Simulation summary

When HfO2 in P42/nmc is calculated with SevenNet-l3i5 (machine-learned potential), the average volume per atom is 11 Å3/atom. In experiments on HfO2 (P21/c), the volume is 11.53 Å³/atom (diffraction).

We ran vdW-DF-cx on tungsten molybdenum oxide (W3MoO12) in #107 (at 6 gigapascals) and found that its average volume per atom is 14 Å3/atom.

We ran DFT-PBE on Ca2AsBr in #187 and found that its average volume per atom is 34 Å3/atom.

When yttrium scandium nitride (YSc4N5) in #12 ((001) plane strained biaxially by -1%) is calculated with PET-OMat-S (machine-learned potential), the average volume per atom is 12 Å3/atom.

We ran GFN1-xTB (tight binding) on CuAu-ordered Ga2PAs ((001) plane strained biaxially by -0.5%) and found that its average volume per atom is 23 Å3/atom.

We ran MACE-MPA-0 (machine-learned potential) on the Fe-Pt-Ni compound FePtNi6 in #225 and found that its average volume per atom is 12 Å3/atom.

We ran SevenNet-l3i5 (machine-learned potential) on SnSiO4 in #5 ((100) plane strained biaxially by -1.5%) and found that its average volume per atom is 19 Å3/atom.

We ran TPSS on the Au-In-Sn compound AuIn2Sn2 in #107 and found that its average volume per atom is 24 Å3/atom.

We ran PET-OMAD-S (machine-learned potential) on rubidium tantalum niobium oxide (Rb2TaNbO6) in #225 and found that its average volume per atom is 13 Å3/atom.

We ran DFT (LDA) on rutile SnO2 in #136 (-3% strain applied along the [001] axis) and found that its average volume per atom is 12 Å3/atom. When unstrained SnO2 (P42/mnm) is measured, the volume is 11.92 Å³/atom (diffraction).

We ran optB88-vdW on α-cristobalite SiO2 in #92 and found that its average volume per atom is 14 Å3/atom. In the lab, it shows a volume of 14.36 Å³/atom (301 K, diffraction).

We ran DFT-PBEsol on strontium zirconium titanium oxide (Sr2ZrTiO6) in #225 and found that its average volume per atom is 13 Å3/atom.

When CoPt2NiGe4 in Pm (+0.8% uniaxial strain along [100]) is calculated with DFT-PBEsol, the average volume per atom is 15 Å3/atom.

We ran rigid-ion Morse (force field) on Ruddlesden-Popper Sr2ZrO4 in #139 and found that its average volume per atom is 16 Å3/atom.

We ran DFT-PBEsol on Cd2SSe in #156 (+0.75% strain applied along the [0001] axis) and found that its average volume per atom is 26 Å3/atom.

When Ga2AlN2As in #156 (+1.2% strain applied along the [11-20] axis) is calculated with DFT-PBE, the average volume per atom is 15 Å3/atom.

When titanium niobium nitride (Ti3NbN4) in #139 is calculated with CHGNet 0.3.0 (machine-learned potential), the average volume per atom is 10 Å3/atom.

When CsCl-type CsAu in #221 (+1% strain applied along the [110] axis) is calculated with PET-OMAD-S (machine-learned potential), the average volume per atom is 36 Å3/atom. When unstrained CsAu (Pm-3m) is measured, the volume is 38.60 Å³/atom (293 K, diffraction).

We ran SevenNet-0 (machine-learned potential) on Sn3Si2 in Cm (-3% biaxial strain in the (001) plane) and found that its average volume per atom is 28 Å3/atom.

We ran DFT (LDA) on zirconium oxide (ZrO2) in #29 ((001) plane strained biaxially by -1.5%) and found that its average volume per atom is 11 Å3/atom. As measured, unstrained ZrO2 (Pca21) has a volume of 11.28 Å³/atom (diffraction).

When SiSn in R-3m is calculated with GFN1-xTB (tight binding), the average volume per atom is 27 Å3/atom.

We ran PET-OMat-S (machine-learned potential) on the Mn-Fe-Ni compound Mn2Fe3Ni7 in #69 and found that its average volume per atom is 11 Å3/atom.

When Sn4S6TeSe in Pm is calculated with PBE+D3(BJ), the average volume per atom is 24 Å3/atom.

When lead mercury sulfide (Pb5HgS6) in #187 is calculated with DFT-PBEsol, the average volume per atom is 30 Å3/atom.